First-principles data

We ran optB88-vdW on PdMoTe₄ (No. 10) and found that its volume is 27.2 Å³/atom.
We ran vdW-DF on AgH (No. 186) and found that its calculated band gap is 0.99 eV.
We ran LDA on ordered AlSb₀.₅P₀.₅ (No. 187) (remark: doubtful) and found that its density of states within about 0.2 eV of the Fermi level is 0.387 states/eV per atom.
We ran PET-OMat-S (machine-learned potential) on ordered PdGe₀.₅Si₀.₅ (No. 123) (under 8 GPa) and found that its volume is 14.4 Å³/atom.
When half-Heusler TiNiSb is calculated with PBEsol, the bulk modulus is 143 GPa.
We ran PBEsol on RbZn₄As₃ (No. 123) (uniaxial ε_[110] = +1.6%, ε_⊥ = 0) and found that its mean distance to the nearest neighbour is 2.650 Å, its shortest distance from Zn to its first shell of neighbours is 2.493 Å and its longest distance from Zn to its first shell of neighbours is 3.210 Å.
When ordered Ta₀.₅Nb₀.₅C (No. 187) is calculated with PBEsol, the volume is 11.3 Å³/atom.
When Ca₂TiMnO₆ (No. 123) is calculated with PBE (remark: not the ground state), the largest spin moment on one atom is 2.334 μB.
We ran r2SCAN on MoSn₂ (No. 180) (remark: without LO-TO splitting) and found that its highest zone-center phonon is 214 cm-1.
We ran SevenNet-0 (machine-learned potential) on a two-dimensional crystal of ordered HfSe₀.₇₅S₁.₂₅ (biaxial in-plane strain ε = +2.4%) and found that its energy relative to the unstrained cell is 10.47 meV/atom and its mean in-plane stress, positive in tension is 1.718 N/m.
In experiments on unstrained HfO2 (P21/c), the volume is 11.53 Å³/atom (diffraction). We ran PET-OMat-S (machine-learned potential) on rutile HfO₂ (ε_biax = -3% in the (001) plane) and found that its volume is 12.2 Å³/atom.
When Cd3MgZn2O6 (P31m) is calculated with PBEsol (remark: doubtful: the gap is so narrow that the bands may be inverted), the electron effective mass is 0.09 m_e.
Experimentally, FeO (Fm-3m) has an ordered moment of 4.03 μB (for Fe, for the composition Fe₀.₉₉O, at 8 K, by neutron diffraction, on a powder). When wüstite (FeO) (R-3m symmetry prior to optimization) is calculated with PBEsol, the density of states within about 0.2 eV of the Fermi level is 0.654 states/eV per atom, the mean Fermi velocity is 3.127 10⁵ m/s, the spin polarisation near the Fermi level is -93.15 %, the largest spin moment on one atom is 3.604 μB and the energy relative to the rocksalt structure is 0.00 meV/atom.
We ran PET-OMAD-S (machine-learned potential) on Zr₃N₄ (No. 220) and found that its volume is 14.9 Å³/atom.
When LiAuCl₂ (No. 123) is calculated with PBEsol, the volume is 17.6 Å³/atom.
In the lab, AlPO4 (phase not stated) shows an optical gap of 8.1 eV. When low-cristobalite AlPO₄ (No. 20) is calculated with PBE0@PBE, the calculated band gap is 8.14 eV.
We ran PBE+D3(BJ) on CaPbPI (No. 25) and found that its formation energy is -0.67 eV/atom.
When BaLaCuBO5 (P4bm) (+3% shear strain between [001] and [100]) is calculated with PBEsol, the density of states within about 0.4 eV of the Fermi level is 0.102 states/eV per atom, the energy relative to the unstrained cell is 1.554 meV/atom and the shear stress is 1.300 GPa.
We ran GFN1-xTB (tight binding) on SnGe₆Pb (No. 6) (ε_biax = -1% in the (100) plane) and found that its volume is 26.9 Å³/atom.
In experiments on LuTaO4 (P2/c), the volume is 11.92 Å³/atom (diffraction). When LuTaO₄ (No. 115) is calculated with PBE, the volume is 11.3 Å³/atom.
Measurements on unstrained Bi3Se4 (R-3m) find a volume of 29.67 Å³/atom (diffraction). When Bi₃Se₄ (No. 166) (+1.6% axial strain in the [11-20] direction) is calculated with GFN1-xTB (tight binding), the volume is 25.8 Å³/atom.
In the lab, Li (P63/mmc) shows a volume of 21.34 Å³/atom (78 K, diffraction). When hexagonal close-packed Li is calculated with PBEsol, the volume is 20.2 Å³/atom.
We ran PBE on InAu2Sn (F-43m) and found that its volume is 22.3 Å³/atom.
We ran PET-OMAD-S+D3(BJ) (machine-learned potential) on ordered AlSe₀.₅S₀.₅ (No. 160) (R3m configuration, 0% heteroatomic pairs) and found that its energy relative to the R3m order with 33% unlike pairs is -0.557 meV/atom.